A neutral Ru-on-Lu antisite in Lu4Ru7Ge6 in Im-3m (34-atom cell) was studied in HSE06, where its average DOS within approximately ±0.4 eV of the Fermi level equals 0.420 states/eV per atom.

Within HSE06, copper-site silver (AgCu) in YCuO₃ in Pbcm, #57 (1 of 8 replaced) is found to have a theoretical largest eigenvalue gap in the neighborhood of the Fermi level of 2.612 eV and a theoretical E_LUMO − E_HOMO of 2.612 eV.

A neutral nickel monovacancy (VNi) in Co₅NiAgCu in P2, #3 (32-site supercell) was studied in r²SCAN+rVV10, where its average DOS within approximately ±0.4 eV of the Fermi level equals 0.808 states/eV per atom, its electron spin polarization in an energy window around E_F equals -67.13 %, its net μ_spin per cell equals 40.54 μB and its maximum local spin moment equals 2.073 μB.

a BaAu₂GaGe(100) slab in P4/nmm, #129 (thickness t = 4.6 Å) was studied in r²SCAN (remark: doubtful), where its average DOS within approximately ±0.2 eV of the Fermi level equals 0.432 states/eV per atom.

A neutral aluminum monovacancy (VAl) (site 2 of 2) in WRu₄Al₃ in I4/mmm, #139 (32-site supercell) was studied in r²SCAN, where its average displacement of first-nearest-neighbor atoms away from the defect site equals -0.036 Å and its max. displacement of host atoms equals 0.112 Å.

a TaMo₃(101) slab in P4/nmm, #129 (thickness t = 9.2 Å) was studied in PET-OMAD-S (machine-learned potential), where its surface energy γ equals 3.45 J/m^2.

a SrCaAuAl(110) slab in Amm2, #38 (thickness t = 6.2 Å) was studied in HSE06, where its electron work function equals 3.11 eV.

Within r²SCAN, AlB₂ in P6/mmm, #191 is found to have an average DOS within approximately ±0.4 eV of the Fermi level of 0.121 states/eV per atom.

Cd3Zn2SeTe4 in I-4m2 was studied in r²SCAN, where its orientationally averaged effective hole mass (harmonic average) equals 0.226 m_e.

A neutral calcium-on-gold antisite (CaAu) in CaAuCu₄ in F-43m, #216 (24-site supercell) was studied in MVS, where its average DOS within approximately ±0.4 eV of the Fermi level equals 0.411 states/eV per atom.

Within HISS, a neutral Al vacancy in Na3AlAs2 in Ibam (48-atom cell) is found to have a net μ_spin per cell of 3 μB and a maximum local spin moment of 0.377 μB.

Within MACE-MPA-0 (machine-learned potential), a neutral Sb vacancy (site 2 of 2) in InAl4As3Sb2 in Cm (30-atom cell, from the pure elements) is found to have a formation energy E_f of 2.27 eV.

Within r²SCAN, gallium-site silicon (SiGa) in ordered LaGa₀.₅Al₂.₅ in Amm2, #38 (1 of 4 replaced) (remark: doubtful) is found to have a ΔE_sub of 0.10 eV.

Within HSE06, a neutral manganese-on-palladium antisite (MnPd) in MnPdO₄ in P2₁/c, #14 (36-site supercell) is found to have a theoretical largest eigenvalue gap in the neighborhood of the Fermi level of 1.336 eV, a theoretical E_LUMO − E_HOMO of 1.336 eV, a net μ_spin per cell of 3 μB and a maximum local spin moment of 2.924 μB.

a Pd₂AuSn₄(10-11) slab in R-3m, #166 (thickness t = 3.7 Å) was studied in r²SCAN, where its average DOS within approximately ±0.2 eV of the Fermi level equals 0.656 states/eV per atom.

Within SevenNet-0 (machine-learned potential), an Y₂ZnAl(110) slab in Fm-3m, #225 (thickness t = 10.0 Å) is found to have a surface energy γ of 0.87 J/m^2.

a CsAsF₄(100) slab in C2, #5 (thickness t = 19.0 Å) was studied in r²SCAN, where its electron affinity equals 1.87 eV.

Nickel-site platinum (PtNi) in Ni₂As in Fm-3m, #225 (1 of 16 replaced) was studied in mBEEF (remark: doubtful: it includes the strain energy of another functional's geometry), where its ΔE_sub equals 0.14 eV.

Within r²SCAN, TaMo₂ in P4/mmm, #123 is found to have a unit-cell edge length a of 3.193 Å and a unit cell dimension c of 9.595 Å.

Sc₆ZrS₈ in Fm-3m, #225 was studied in LDA, where its average DOS within approximately ±0.4 eV of the Fermi level equals 0.502 states/eV per atom.

HfS₃ in P2₁/m, #11 was studied in DD-r²SCANH, where its theoretical largest eigenvalue gap in the neighborhood of the Fermi level equals 2.235 eV and its theoretical E_LUMO − E_HOMO equals 2.235 eV. When it is measured, the band gap is 1.95 eV.

Within OFR2, Ca₃Ni₄Cu₄ in I-42m, #121 is found to have an average DOS within approximately ±0.4 eV of the Fermi level of 0.705 states/eV per atom.

A neutral Cu vacancy (site 1 of 2) in Cu3VSe2Te2 in Cmm2 (32-atom cell) was studied in r²SCAN, where its average displacement of first-nearest-neighbor atoms away from the defect site equals -0.054 Å and its max. displacement of host atoms equals 0.127 Å.

Ti₂WRh in P4/mmm, #123 was studied in r²SCAN, where its unit-cell edge length a equals 3.109 Å, its unit cell dimension c equals 6.312 Å, its crystal density equals 10.41 g/cm3, its avg. NN distance r_NN equals 2.706 Å and its minimum atomic pair distance r_min equals 2.706 Å.